Computed values

[r2SCAN meta-GGA] Sr2LuMn3O7 [Pmmm]: magnetic moment = 0.96 Bohr magnetons per atom
[DFT (PBE)] NiFe [Cm]: magnetic moment = 1.63 Bohr magnetons per atom [experiment: Fe0.5Ni0.5 (alloy, Fm-3m): saturation moment per atom = 1.69 μB (experimental value quoted from Swartzendruber et al.)]
[r2SCAN meta-GGA] Ge2VAsS5 [P3m1], lattice fixed to that of Ge2VSbS5: magnetic moment = 0.22 Bohr magnetons per atom
[r2SCAN meta-GGA] LiMg6MnO8 [P4/mmm]: magnetic moment = 0.25 Bohr magnetons per atom
[DFT (PBE)] Mn2FePd [P4/mmm]: magnetic moment = 1.97 Bohr magnetons per atom
[DFT (PBE)] Co3Ni2Ag [P-3m1], lattice fixed to that of Co3Ni2Cu: magnetic moment = 1.02 Bohr magnetons per atom
[DFT (PBEsol)] Pb2CuWO6 [I4/m], +3% strain along [001], no Poisson relaxation: magnetic moment = 0.07 Bohr magnetons per atom
[DFT (PBE)] MnSnNP [P3m1], under uniaxial strain of -1% in the [1-100] direction: magnetic moment = 0.54 Bohr magnetons per atom
[DFT-LDA] fcc nickel: magnetic moment = 0.63 Bohr magnetons per atom [experiment: saturation moment per atom = 0.604 μB (extrapolated to 0 K)]
[WC] Nb2FeCo3 [P6_3/mmc]: magnetic moment = 0.50 Bohr magnetons per atom
[PBE+U] RbV2F7 [Cmmm]: magnetic moment = 0.00 Bohr magnetons per atom
[PBE+U] CaNiSi2O6 [C2/c], -2% uniaxial strain along [001]: magnetic moment = 0.20 Bohr magnetons per atom